Compound & Space group & Case & Functional & Remark & Result & measured \\
\hline
bismuth oxytelluride & I4/mmm & - & PBE+D3 & - & near-Fermi-level density of states (DOS, window half-width ≈ 0.4 eV) 0.062 states/eV per atom & - \\
CdZnSeS & P4̄m2 & 2:2 superlattice & GGA-PBEsol & - & mean atomic volume 23.8 Å^3/atom & - \\
carbon & - & two-dimensional structure, 2L, θ = 0°, C-over-hollow registry & r2SCAN+rVV10 & - & work function φ 4.33 eV & - \\
Al3P2As & Cm & - & MS2 & doubtful & electron effective mass 0.33 m0 & - \\
Ta₂SiGe & Pmm2 & - & PW91 & - & calculated Eg 0.00 eV & - \\
Cd₂PCl & - & two-dimensional structure, two monolayers in the same orientation, cadmium above cadmium & PBE+D3 & - & calculated Eg 0.00 eV & - \\
SrPd₂Ge₂ & I4/mmm & - & LAK & - & calculated Eg 0.00 eV & band gap = 0 eV (a metal, no gap) \\
AlBNAs & P3m1 & - & MACE-MPA-0 (machine-learned potential) & - & C44 58.86 GPa; Γ-point frequency of the computational cell's topmost phonon branch 645.8 cm⁻¹ & - \\
Ta₂HfNbV₂C₄ & Pc & 2:2 superlattice & r²SCAN & - & mean atomic volume 12.2 Å^3/atom & - \\
molybdenum diselenide & - & two-dimensional structure, parallel bilayer, Se-on-Mo stacking & PBE+D3(BJ) & - & calculated minimum direct band gap 1.482 eV & - \\
Ba2Ag2BiAs & P-3m1 & 2 + 2 superlattice & GGA-PBEsol & - & shear modulus (VRH average) 26.39 GPa; VRH-averaged elastic modulus E 66.24 GPa; νH 0.255; longitudinal wave velocity of the polycrystalline aggregate 3.319 km/s; aggregate shear-wave velocity VS 1.903 km/s; Debye temperature (elastic) 203.9 K & - \\
Ta₂WCo & Fm3̄m & - & revTPSS & - & net spin moment 0.27 μ_B/atom & - \\
PtSSe & - & two-dimensional structure, bilayer, 180° twist, Se on top of S & LDA & doubtful & ionization potential (IP) 6.46 eV & - \\
SnBiSbS₄ & - & two-dimensional structure, 2L, θ = 180°, S atop S & GGA-PBE & doubtful & electron affinity χ 5.14 eV & - \\
Fe₆NiPt & P4/mmm & 2:2 superlattice & GGA-PBEsol & - & ρ 10.35 g/cm³; average nearest-neighbor distance ⟨dNN⟩ 2.472 angstrom; unit-cell edge length a 3.897 angstrom; lattice constant c 12.44 angstrom; average distance from Ni to its 8 nearest neighbors 2.438 angstrom; average distance from Pt to its 8 nearest neighbors 2.550 angstrom & - \\
Bi₂Te₂S & - & two-dimensional structure, two monolayers in the same orientation, tellurium above tellurium & RPBE+D3 & - & calculated minimum direct band gap 1.085 eV & - \\
RbAuTe & Pmma & - & PET-OMat-S (machine-learned potential) & doubtful: it relaxed to a cell whose proportions differ from the given one's by over 8% & mean atomic volume 39.3 Å^3/atom & volume = 36.20 Å³/atom (diffraction) \\
Ga₃PAsSb & Imm2 & - & r²SCAN & - & ρ 5.085 g/cm³; average nearest-neighbor distance ⟨dNN⟩ 2.462 angstrom; unit-cell edge length a 4.068 angstrom; unit cell dimension b 4.069 angstrom; lattice constant c 17.23 angstrom; average distance from Ga to its 4 nearest neighbors 2.492 angstrom & - \\
Ti₂CoCu & P4/nmm & - & EAM (force field) & - & C44 80.01 GPa; νH 0.364; longitudinal wave velocity of the polycrystalline aggregate 5.126 km/s; aggregate shear-wave velocity VS 2.368 km/s; Debye temperature (elastic) 325.5 K & - \\
GeSe2 & - & sheet, two layers, parallel, Se over a deeper Se & GGA-PBE & - & work function φ 5.53 eV & - \\
TaNbCN & P-6m2 & 2 + 2 superlattice & GGA-PBEsol & - & near-Fermi-level density of states (DOS, window half-width ≈ 0.4 eV) 0.478 states/eV per atom & - \\
SrEuSi₄ & I4̄m2 & - & GGA-PBEsol & - & net spin moment 1.14 μ_B/atom & - \\
A-type Y2O3 & P-3m1 & - & GGA-PBE & - & Γ-point frequency of the computational cell's topmost phonon branch 484.6 cm⁻¹ & - \\
InGaTe₂ & - & two-dimensional structure & PBEsol+D4 & doubtful & electron affinity χ 3.83 eV & - \\